- Cs₂PbB₆O₁₂ in R3̄c, No. 167: r²SCAN+rVV10 cell volume per atom 13.5 Å3/atom
- PaRhSi₃ in I4mm, No. 107: DFT (r2SCAN) cell volume per atom 16.7 Å3/atom
- NaNbF₆ (sodium hexafluoroniobate) in R3̄, No. 148: DFT (r2SCAN) cell volume per atom 16.9 Å3/atom
- Al₃BO₆ in Pnma, No. 62: BEEF-vdW cell volume per atom 8.5 Å3/atom
- SrBeF₄ (strontium fluoroberyllate) in Pnma, No. 62: DFT (r2SCAN) cell volume per atom 12.1 Å3/atom
- LiMg2F5 in Pmn21: DFT (r2SCAN) cell volume per atom 10.6 Å3/atom
- PbHfF8 in Amm2: r²SCAN+rVV10 cell volume per atom 11.5 Å3/atom
- SrLaAl₄ in Immm, No. 71: DFT (r2SCAN) cell volume per atom 26.9 Å3/atom
- Ta7AsSe2 in P21/m: DFT (r2SCAN) cell volume per atom 18.5 Å3/atom
- PbZnF₆ in R3̄, No. 148: optB86b-vdW cell volume per atom 13.8 Å3/atom; vs experiment: volume 13.86 Å³/atom (diffraction)
- ScMg₃ in P4/nmm, No. 129: DFT (r2SCAN) cell volume per atom 23.0 Å3/atom
- YZrSi2 in Pmmn: DFT (r2SCAN) cell volume per atom 19.6 Å3/atom
- PbI2 in Pnnm: r²SCAN+rVV10 cell volume per atom 43.7 Å3/atom; vs experiment: PbI2 (R-3m): volume 41.84 Å³/atom (diffraction)
- TlAlMo2O8 in P-3m1: DFT (r2SCAN) cell volume per atom 16.5 Å3/atom
- Pb₇PdI₁₆ in P1̄, No. 2, spin polarization neglected: rev-vdW-DF2 cell volume per atom 41.5 Å3/atom
- Mg₃PN in Pnma, No. 62: r²SCAN+rVV10 cell volume per atom 14.3 Å3/atom
- Zn₃S₂F₂ in I4̄m2, No. 119: DFT (r2SCAN) cell volume per atom 16.8 Å3/atom
- PrCo₂Ga₇ in I4/mmm, No. 139: DFT (r2SCAN) cell volume per atom 17.1 Å3/atom
- RbGeI₃ (rubidium germanium iodide) in P2₁2₁2₁, No. 19: r²SCAN+rVV10 cell volume per atom 40.7 Å3/atom; vs experiment: RbGeI3 (Pm-3m): volume 43.07 Å³/atom (diffraction)
- DyAsO4 in I41/amd: DFT (r2SCAN) cell volume per atom 13.0 Å3/atom; vs experiment: volume 13.10 Å³/atom (diffraction)
- AgCuZnCl₄ in Pc, No. 7: DFT (PBEsol) cell volume per atom 23.4 Å3/atom
- ReGa in P4/nmm, No. 129: DFT (PBE) cell volume per atom 14.7 Å3/atom
- LuBiO₄ in R3̄m, No. 166, spin polarization neglected: r²SCAN+rVV10 cell volume per atom 12.1 Å3/atom
- Sr(OH)Cl (strontium hydroxychloride) in P6₃mc, No. 186: DFT (r2SCAN) cell volume per atom 18.6 Å3/atom